Task: estimate the HSE06 result for Al2PAs [P-4m2] (-1% biaxial strain in the (110) plane).
Answer: computed bandgap 2.06 eV

Task: estimate the HSE06+D3(BJ) result for BaSeSO6 [R3].
Answer: atomic volume 21.5 Å3/atom

Task: estimate the rVV10 result for Zr2SSe2Te [No. 8] (under uniaxial strain of -1.5% in the [010] direction).
Answer: atomic volume 26.9 Å3/atom

Q: What does PBEsol give for In4GaBSb6 [No. 21]?
A: The N(E) within ~0.4 eV of EF is 0.093 states/eV per atom, the isotropic shear modulus μ (Hill approximation) is 23.64 GPa, the VRH Young's modulus is 61.15 GPa, the VRH Poisson's ratio is 0.293, the theoretical Vickers hardness (Hv, empirical model) is 3.570 GPa and the longitudinal wave velocity of the polycrystalline aggregate is 3.733 km s⁻¹.

Q: What does LDA give for Sc2SeTe2 [R-3m] (+2.25% shear strain between [1-100] and [11-20])?
A: The N(E) within ~0.2 eV of EF is 0.065 states/eV per atom, the strain-induced change in total energy is 1.465 meV/atom and the tangential stress is 0.804 GPa.

Task: estimate the PBEsol result for In3GaPSb3 [No. 160] (2 GPa).
Answer: N(E) within ~0.2 eV of EF 0.042 states/eV per atom

Task: estimate the AM05 result for K4Pd2S3O3 [No. 8] (remark: doubtful).
Answer: me* 1.49 m_0

Task: estimate the PET-MAD-S 1.6 (machine-learned potential) result for MgGa2SiN4 [No. 121] ((001) in-plane biaxial strain of -1.5%).
Answer: strain-induced change in total energy 3.832 meV/atom and average in-plane normal stress (+ tensile, − compressive) -3.807 GPa

Q: What does PET-OMAD-S (machine-learned potential) give for In2AgZn [No. 6]?
A: The isotropic shear modulus μ (Hill approximation) is 17.14 GPa, the VRH Young's modulus is 46.94 GPa, the VRH Poisson's ratio is 0.369, the longitudinal wave velocity of the polycrystalline aggregate is 3.166 km s⁻¹, the transverse wave speed cT in a polycrystalline solid is 1.440 km s⁻¹ and the ΘD (elastic) is 177.4 K.

Task: estimate the HSE06+BSE result for Ta2O5 [Cmmm] (+3.6% shear strain between [100] and [010]).
Answer: excitation energy of the lowest-lying bright excitonic state 4.018 eV and RI at 589 nm (incl. excitons) 2.329
As measured, unstrained Ta2O5 (phase not stated) has a refractive index of 2.28 (at 400 nm).

Q: What does BEEF-vdW give for WTaTiC3 [P-6]?
A: The atomic volume is 11.0 Å3/atom.

Task: estimate the LDA result for TiIrRuAl6 [No. 99] (remark: doubtful: it includes the strain energy of another functional's geometry).
Answer: formation energy -0.39 eV per atom

Q: What does EAM (force field) give for NiPt2Co [No. 123]?
A: The highest Γ-point phonon frequency of the simulation cell is 245.1 1/cm.

Q: What does SevenNet-l3i5+D3(BJ) (machine-learned potential) give for BiGaO2S [No. 99]?
A: The lowest zone-center optical phonon frequency (negative if imaginary) is 108.1 1/cm.

Task: estimate the PBEsol0+SOC result for AgPb2Br5 [No. 15] (2 GPa).
Answer: computed min. direct gap 3.043 eV

Q: What does SCAN give for TlCdRhBr6 [No. 149] (remark: doubtful: it includes the strain energy of another functional's geometry)?
A: The formation energy is -0.90 eV per atom.

Q: What does r2SCAN give for LuPt2Al3 [No. 191]?
A: The bulk resistivity × MFP, c direction is 14.07 10⁻¹⁶ Ω m².

Q: What does HSE06 give for Ti2Si2TeSe [No. 99] (remark: doubtful: it includes the strain energy of another functional's geometry)?
A: The formation energy is -0.80 eV per atom.

Q: What does PBEsol give for Mn2CoGe [No. 216] ([110], [001] shear strain component = +4.5%) (remark: doubtful)?
A: The net magnetic moment μ is 0.75 μ_B/atom.
When unstrained Mn2CoGe (F-43m) is measured, the saturation moment per atom is 0.7475 μB (polycrystal, 5 K, SQUID).

Q: What does HSE06 give for Na2HgTe2 [No. 11]?
A: The atomic volume is 28.7 Å3/atom.

Q: What does OFR2 give for SrPtAs [No. 187] (remark: doubtful: it includes the strain energy of another functional's geometry)?
A: The relative total energy (P63/mmc phase taken as zero) is -4.55 meV/atom.

Task: estimate the PBEsol result for RbCuCl2 [No. 12].
Answer: ⟨ε∞⟩ 2.235 and mean long-wavelength refractive index 1.495

Q: What does r2SCAN give for CdSiN2 [No. 122] (15 GPa) (remark: without LO-TO splitting)?
A: The highest phonon wavenumber at q = 0 (without LO–TO splitting) is 991 1/cm.

Q: What does SCAN give for Nb6IrNi [Pm-3]?
A: The atomic volume is 16.7 Å3/atom.

Q: What does PBEsol give for Zn2Ge2P2SbAs [No. 1] ((001) in-plane biaxial strain of +1.6%)?
A: The atomic volume is 22.6 Å3/atom.

Q: What does r2SCAN+rVV10 give for SrIrCoB2 [No. 119]?
A: The N(E) within ~0.2 eV of EF is 0.203 states/eV per atom.

Q: What does r2SCAN give for VMoSi2Ge2 [No. 8]?
A: The formation energy is -0.23 eV per atom.

Q: What does MS2 give for CsKPdH2 [No. 107] (remark: doubtful: it includes the strain energy of another functional's geometry)?
A: The formation energy is -0.20 eV per atom.

Task: estimate the r2SCAN+SOC result for WO3 [Pbcm].
Answer: computed bandgap 1.59 eV
Measurements on WO3 (phase not stated) find a band gap of 2.8 eV (indirect, approximate).

Q: What does r2SCAN give for K3LuBi2O8 [No. 164]?
A: The atomic volume is 17.8 Å3/atom.

Task: estimate the PBEsol result for Li2CdSnBr6 [R3] (+0.75% biaxial strain in the (10-10) plane).
Answer: atomic volume 26.9 Å3/atom

Q: What does HSEsol give for LaAu4Sn [No. 191]?
A: The computed bandgap is 0.00 eV.